Task: estimate the TPSSh result for Cd6Zn2Se5Te3 (space group P3m1).
Answer: theoretical energy band gap 0.8 eV

Q: What does HSE06 hybrid DFT give for Mg2TiSiN4 (space group Pmn21) (+1.5% isotropic strain within the (001) plane)?
A: The theoretical energy band gap is 3.9 eV.

Q: What does DFT-LDA give for PdAuAg2Sn6 (space group P2) (+1.6% uniaxial strain along [100], other dimensions held)?
A: The theoretical energy band gap is 0.0 eV.

Task: estimate the HSE06 hybrid DFT result for α-TeO2 (+1% [001] uniaxial strain).
Answer: theoretical energy band gap 4.2 eV
In experiments on unstrained TeO2 (P41212), the band gap is 3.58 eV (powder, 295 K, diffuse reflectance).

Task: estimate the DFT-LDA result for G-phase MnAl12 (under 10 GPa pressure).
Answer: theoretical energy band gap 0.0 eV

Q: What does AM05 give for SnSi4CGe4 (space group I-4m2) ([110]–[001] shear strain: +2.25%)?
A: The theoretical energy band gap is 0.0 eV.

Task: estimate the HSE06 hybrid DFT result for Pd6Au5In (space group P2/m) (in the Pd6Au5Ag lattice).
Answer: theoretical energy band gap 0.0 eV

Q: What does rVV10 give for C6H9FO4 (space group P212121) (under 2 GPa pressure) (remark: doubtful: the cell isn't fully relaxed)?
A: The theoretical energy band gap is 4.0 eV.

Task: estimate the HSE06 hybrid DFT result for Pb5Sn2Te7 (space group Immm).
Answer: theoretical energy band gap 0.8 eV

Task: estimate the DFT (PBEsol) result for Li2NiO2 (space group P-3m1) (moments aligned ↑↑↓).
Answer: theoretical energy band gap 1.1 eV

Q: What does rev-vdW-DF2 give for Na2La2SbCl5 (space group I4/mmm) (at 2 GPa)?
A: The theoretical energy band gap is 0.0 eV.

Task: estimate the SG4 result for Co4PtAl5 (space group P4/mmm) (-1.6% isotropic strain within the (001) plane).
Answer: theoretical energy band gap 0.0 eV